Calculated properties

- BN2Nd (P2_1, #4): r²SCAN+rVV10 elastic shear modulus 63 GPa, Young's modulus 162 GPa
- Cu2Li2LuTe4 (P-3m1, #164), gap: HSE06: r²SCAN+D4, with independent particles thickness for OD 3 at 193 nm 52 nm, film RI at 193 nm 2.01, film extinction coefficient at 193 nm 2.04
- alpha-aluminum trihydride: r²SCAN cell volume per atom 8.3 Å³ per atom; vs expt.: AlH3 (Pnnm): volume 9.52 Å³/atom (293 K, diffraction)
- MgHfTiZnAl4 (Pmm2): r²SCAN elastic shear modulus 79 GPa